{"compound": "GaPtSc", "space_group": "P-62m, No. 189", "method": "r2SCAN meta-GGA", "lattice constant a [Å]": 7.214, "lattice constant c [Å]": 3.444}
{"compound": "CdCN2", "space_group": "R-3m", "system": "Ti substituting for Cd, 1 in 16", "method": "HSE06 hybrid DFT", "lattice constant a [Å]": 3.553, "lattice constant c [Å]": 14.51, "mean distance from the doped site to its 6 nearest neighbours [Å]": 2.269, "change in volume per atom [%]": -0.858}
{"compound": "RuMoNb3", "space_group": "C2/c, No. 15", "system": "vanadium substitutional on molybdenum, 1 in every 6 substituted", "method": "r2SCAN meta-GGA", "lattice constant a [Å]": 4.517, "lattice constant b [Å]": 16.19, "lattice constant c [Å]": 4.512, "mean distance from the doped site to its 8 nearest neighbours [Å]": 2.744, "change in volume per atom [%]": -0.457}
{"compound": "Pd3MgO6", "space_group": "Cmmm, No. 65", "system": "sodium substitutional on magnesium (NaMg), 1 in every 4 substituted", "method": "r2SCAN meta-GGA", "lattice constant a [Å]": 7.120, "lattice constant b [Å]": 9.978, "lattice constant c [Å]": 3.102, "mean distance from the doped site to its 8 nearest neighbours [Å]": 2.383, "change in volume per atom [%]": 0.564}
{"compound": "Al6CoRh2Ru3", "space_group": "Immm, No. 71", "method": "r2SCAN meta-GGA", "lattice constant a [Å]": 4.176, "lattice constant b [Å]": 5.917, "lattice constant c [Å]": 12.53, "density [g/cm³]": 7.827, "mean distance to the nearest neighbour [Å]": 2.535, "shortest distance between two atoms [Å]": 2.523}
{"compound": "HgBeS2", "space_group": "I-42d, No. 122", "system": "zinc substitutional on beryllium (ZnBe), 1 in every 8 substituted", "method": "r2SCAN meta-GGA", "lattice constant a [Å]": 5.510, "lattice constant c [Å]": 10.37, "mean distance from the doped site to its 4 nearest neighbours [Å]": 2.309, "change in volume per atom [%]": 2.034}
{"compound": "PdSnSe4", "system": "sheet", "method": "r2SCAN meta-GGA", "lattice constant a [Å]": 3.772, "lattice constant b [Å]": 6.491, "height between the outermost atoms [Å]": 3.013}
{"compound": "Rh5W", "space_group": "P-62m, No. 189", "method": "r2SCAN meta-GGA", "lattice constant a [Å]": 4.718, "lattice constant c [Å]": 4.343}
{"compound": "RhIrNb2", "space_group": "P4/mmm, No. 123", "system": "nickel substitutional on rhodium (NiRh), dopant: Ni, 12.5%", "method": "r2SCAN meta-GGA", "lattice constant a [Å]": 4.027, "lattice constant c [Å]": 3.860, "mean distance from the doped site to its 12 nearest neighbours [Å]": 2.785, "change in volume per atom [%]": -0.585}
{"compound": "LiHFeAsO5", "space_group": "P-1, No. 2", "system": "cadmium substitutional on lithium (CdLi), 1 in every 4 substituted", "method": "r2SCAN meta-GGA", "remark": "not the ground state", "lattice constant a [Å]": 5.349, "lattice constant b [Å]": 5.596, "lattice constant c [Å]": 7.515, "mean distance from the doped site to its 6 nearest neighbours [Å]": 2.328, "change in volume per atom [%]": 3.645}
{"compound": "In2Ge2O7", "space_group": "Fd-3m", "system": "Au substituting for Ge, 1 in 8", "method": "r2SCAN meta-GGA", "lattice constant a [Å]": 9.804, "mean distance from the doped site to its 6 nearest neighbours [Å]": 2.074, "change in volume per atom [%]": 2.010}
{"compound": "Hg2AgBSe4", "space_group": "I-4, No. 82", "method": "r2SCAN meta-GGA", "lattice constant a [Å]": 5.815, "lattice constant c [Å]": 11.44, "density [g/cm³]": 7.173, "mean distance to the nearest neighbour [Å]": 2.303, "mean distance from Hg to its 4 nearest neighbours [Å]": 2.708}
{"compound": "MgCd2STe2", "space_group": "P3m1", "method": "r2SCAN meta-GGA", "lattice constant a [Å]": 4.451, "lattice constant c [Å]": 10.93}
{"compound": "In4P2AsSb", "space_group": "P-4m2, No. 115", "system": "germanium substitutional on antimony (GeSb), 1 in every 4 substituted", "method": "r2SCAN meta-GGA", "lattice constant a [Å]": 4.283, "lattice constant c [Å]": 12.32, "mean distance from the doped site to its 4 nearest neighbours [Å]": 2.639, "change in volume per atom [%]": -1.288}
{"compound": "Zn2CdMg3S6", "space_group": "R3m, No. 160", "system": "chlorine substitutional on sulfur (ClS) (site 5 of 6), 1 in every 18 substituted", "method": "r2SCAN meta-GGA", "lattice constant a [Å]": 3.964, "lattice constant c [Å]": 59.15, "mean distance from the doped site to its 4 nearest neighbours [Å]": 2.658, "change in volume per atom [%]": 1.383}
{"compound": "Rb2MnSe2", "space_group": "Ibam", "method": "r2SCAN meta-GGA", "remark": "not the ground state", "lattice constant a [Å]": 7.295, "lattice constant b [Å]": 13.82, "lattice constant c [Å]": 6.660, "measured": "a = 7.352, b = 13.711, c = 6.574 Å (diffraction, on the paper's own axes)"}
{"compound": "Mo2SeTe3", "space_group": "P2/m, No. 10", "system": "arsenic substitutional on selenium (AsSe), 1 in every 4 substituted", "method": "r2SCAN+rVV10", "lattice constant a [Å]": 6.036, "lattice constant b [Å]": 3.501, "lattice constant c [Å]": 13.75, "mean distance from the doped site to its 3 nearest neighbours [Å]": 2.515, "change in volume per atom [%]": -0.917}
{"compound": "PtSr3", "space_group": "P312, No. 149", "system": "silver substitutional on platinum (AgPt), 1 in every 6 substituted", "method": "r2SCAN meta-GGA", "lattice constant a [Å]": 7.487, "lattice constant c [Å]": 7.139, "mean distance from the doped site to its 6 nearest neighbours [Å]": 3.166, "change in volume per atom [%]": 1.930}
{"compound": "AlBa2SiP", "space_group": "P-1, No. 2", "method": "DFT (PBEsol)", "lattice constant a [Å]": 4.322, "lattice constant b [Å]": 7.892, "lattice constant c [Å]": 9.550}
{"compound": "AgAuScY", "system": "(110)-oriented film, roughly 10 angstroms thick", "method": "DFT (PBEsol)", "lattice constant a [Å]": 4.886, "lattice constant b [Å]": 6.983, "mean distance to the nearest neighbour [Å]": 2.833, "height between the outermost atoms [Å]": 7.557}
{"compound": "CrCu7", "space_group": "Fm-3m", "system": "Li substituting for Cu (next to 2 Cr and 10 Cu), 1 in 28", "method": "r2SCAN meta-GGA", "lattice constant a [Å]": 7.266, "mean distance from the doped site to its 12 nearest neighbours [Å]": 2.582, "change in volume per atom [%]": 0.259}
{"compound": "β-HgS", "space_group": "F-43m", "system": "Bi substituting for Hg, 1 in 16", "method": "r2SCAN meta-GGA", "lattice constant a [Å]": 5.978, "mean distance from the doped site to its 4 nearest neighbours [Å]": 2.721, "change in volume per atom [%]": 2.527}
{"compound": "PdIr6Cr", "space_group": "P4/mmm, No. 123", "method": "r2SCAN meta-GGA", "lattice constant a [Å]": 3.834, "lattice constant c [Å]": 7.689, "density [g/cm³]": 19.27, "mean distance to the nearest neighbour [Å]": 2.684, "mean distance from Ir to its 12 nearest neighbours [Å]": 2.714}
{"compound": "Ge6SSe3Te2", "space_group": "P1", "system": "Sb substituting for Te (site 2 of 2), 1 in 8", "method": "DFT (PBEsol)", "lattice constant a [Å]": 4.065, "lattice constant b [Å]": 7.912, "lattice constant c [Å]": 8.908, "mean distance from the doped site to its 6 nearest neighbours [Å]": 2.846, "change in volume per atom [%]": -0.502}
{"compound": "Hg3CdTe4", "space_group": "R3m, No. 160", "method": "r2SCAN meta-GGA", "lattice constant a [Å]": 4.649, "lattice constant c [Å]": 45.48}
{"compound": "SnGeSSe3", "space_group": "P3m1", "system": "Bi substituting for Ge (next to 6 Se), 1 in 6", "method": "r2SCAN+D3(BJ)", "lattice constant a [Å]": 3.705, "mean distance from the doped site to its 6 nearest neighbours [Å]": 2.822, "change in volume per atom [%]": 2.424}
{"compound": "Cu5Co3Ru2", "space_group": "P-6m2, No. 187", "system": "silver substitutional on copper (AgCu) (site 1 of 3), dopant: Ag, 20%", "method": "DFT (PBEsol)", "lattice constant a [Å]": 2.603, "lattice constant c [Å]": 20.62, "mean distance from the doped site to its 12 nearest neighbours [Å]": 2.667, "change in volume per atom [%]": 4.676}
{"compound": "InSiTe3", "space_group": "P-31m, No. 162", "system": "lithium substitutional on tellurium (LiTe), 1 in every 18 substituted", "method": "r2SCAN+rVV10", "lattice constant a [Å]": 7.055, "lattice constant c [Å]": 7.081, "mean distance from the doped site to its nearest neighbour [Å]": 2.968, "change in volume per atom [%]": -2.598}
{"compound": "Cd3Zn3S5Se", "space_group": "P1", "system": "Li substituting for Zn (site 1 of 3), 1 in 6", "method": "r2SCAN meta-GGA", "lattice constant a [Å]": 3.943, "lattice constant b [Å]": 6.672, "lattice constant c [Å]": 10.62, "mean distance from the doped site to its 4 nearest neighbours [Å]": 2.469, "change in volume per atom [%]": -0.380}
{"compound": "InCu3Ag2", "space_group": "P3m1, No. 156", "system": "nickel substitutional on silver (NiAg) (site 3 of 4), 1 in every 16 substituted", "method": "DFT (PBEsol)", "lattice constant a [Å]": 2.849, "lattice constant c [Å]": 25.74, "mean distance from the doped site to its 12 nearest neighbours [Å]": 2.746, "change in volume per atom [%]": -0.750}
{"compound": "Co8ZrSc3", "space_group": "R3m, No. 160", "system": "cadmium substitutional on scandium (CdSc) (next to 12 Co, 1 Sc and 3 Zr), 1 in every 9 substituted", "method": "r2SCAN meta-GGA", "lattice constant a [Å]": 4.881, "lattice constant c [Å]": 23.94, "change in volume per atom [%]": 5.179}
{"compound": "RhPdSe3", "space_group": "R-3, No. 148", "method": "r2SCAN meta-GGA", "lattice constant a [Å]": 6.392, "lattice constant c [Å]": 16.77}